First-principles data

At the SevenNet-l3i5 (machine-learned potential) level, LuY (space group Pm-3m) (remark: without LO-TO splitting) shows a maximum zone-center phonon frequency (no LO-TO splitting) of 103 cm-1.
According to PET-OMat-S (machine-learned potential), Mg10InPb (space group No. 189) (remark: without LO-TO splitting) has a maximum zone-center phonon frequency (no LO-TO splitting) of 219 cm-1.
At the PW91 level, SnGe2C (space group No. 187) (remark: without LO-TO splitting) shows a maximum zone-center phonon frequency (no LO-TO splitting) of 598 cm-1.
According to PET-OMat-S (machine-learned potential), WC-type NbN (space group No. 187) (ε_biax = -2.4% in the (10-10) plane) (remark: without LO-TO splitting) has a maximum zone-center phonon frequency (no LO-TO splitting) of 585 cm-1.
At the MACE-MPA-0 (machine-learned potential) level, GeNi3Si4 (space group No. 146) (remark: without LO-TO splitting) shows a maximum zone-center phonon frequency (no LO-TO splitting) of 316 cm-1.
Experimentally, unstrained AgBr (Fm-3m) has a highest zone-centre phonon of 85 cm⁻¹ (25 K, far-infrared reflection). According to r2SCAN meta-GGA, rock-salt AgBr (space group Fm-3m) (+1% biaxial strain in the (111) plane, other dimensions held) (remark: without LO-TO splitting) has a maximum zone-center phonon frequency (no LO-TO splitting) of 77 cm-1.
When unstrained ZnO (P63mc) is measured, the highest zone-centre phonon is 551.7 cm⁻¹ (single crystal, 10 K, inelastic neutron scattering). According to GGA-PBE, rock-salt ZnO (space group Fm-3m) (-3% biaxial strain in the (110) plane, other dimensions held) (remark: without LO-TO splitting) has a maximum zone-center phonon frequency (no LO-TO splitting) of 307 cm-1.
At the DFT-LDA level, Sc3YN (space group No. 221) (remark: without LO-TO splitting) shows a maximum zone-center phonon frequency (no LO-TO splitting) of 334 cm-1.